Calculated properties

compound  space group  case  theory  remark  highest phonon wavenumber at q = 0 (without LO–TO splitting) [cm-1]  experiment
TaNb3N4  Pmm2  -  PET-OMat-S (machine-learned potential)  without LO-TO splitting  645  -
orthorhombic TaVSe₅  Pmm2  -  PET-MAD-S 1.6 (machine-learned potential)  without LO-TO splitting  461  -
tetragonal NbRu₂Al  P4/mmm  +6.75% shear strain between [110] and [001]  PET-OMAD-S (machine-learned potential)  without LO-TO splitting  386  -
trigonal tellurium  P3₁21  +2% biaxial strain in the (0001) plane, other dimensions held  PET-MAD-S 1.6+D3(BJ) (machine-learned potential)  without LO-TO splitting  137  unstrained Te (crystalline tellurium, P3121): highest zone-centre phonon = 142 cm⁻¹ (Raman scattering)
ZrTiSi2  P21/m  -  PET-OMat-S (machine-learned potential)  without LO-TO splitting  409  -
trigonal ordered WS₀.₅Se₁.₅  P3m1  -0.75% biaxial strain in the (0001) plane  PBE+D3(BJ)  without LO-TO splitting  415  -
trigonal SbGaN₂  P3m1  -  PET-OMat-S (machine-learned potential)  without LO-TO splitting  624  -
orthorhombic ordered Ge₀.₅Si₀.₅O₂  Cmmm  +3% biaxial strain in the (001) plane  GGA-PBEsol  without LO-TO splitting  819  -
monoclinic ordered Ta₀.₅Nb₀.₅SbO₅  Pm  -  PET-MAD-S 1.6 (machine-learned potential)  without LO-TO splitting  984  -
rhombohedral ordered In₀.₅Ga₀.₅Se₀.₅Te₀.₅  R3m  -  PET-OMAD-S+D3(BJ) (machine-learned potential)  without LO-TO splitting  258  -
rhombohedral ordered AlAs₀.₅Sb₀.₅  R3m  -  DFT-LDA  without LO-TO splitting  362  -
B20 CoSi  P213  -  GGA-PBE  without LO-TO splitting  424  highest zone-centre phonon = 420 cm⁻¹ (single crystal, infrared reflectivity)